C22H12MnO8 (P-1): calculated and measured properties

Volume: calculated: r2SCAN+rVV10 9.58 Å³/atom | measured: 10.54 Å³/atom (298 K, diffraction)